C2H9N4O4P (Cc): calculated and measured properties

### Volume
| source | value | notes |
|---|---|---|
| r2SCAN+D4 | 8.903 Å³/atom | calculated |
| MACE-MPA-0+D3(BJ) (machine-learned potential) | 9.52 Å³/atom | calculated |
| PET-OMat-S+D3(BJ) (machine-learned potential) | 8.973 Å³/atom | calculated |
| r2SCAN+rVV10 | 8.75 Å³/atom | calculated |
| SevenNet-0+D3(BJ) (machine-learned potential) | 8.906 Å³/atom | calculated |
| rVV10 | 9.043 Å³/atom | calculated |
| HSE06+D3 | 8.937 Å³/atom | calculated |
| r2SCAN+D3(BJ) | 8.828 Å³/atom | calculated |
| measured | 9.31 Å³/atom | 293 K, diffraction |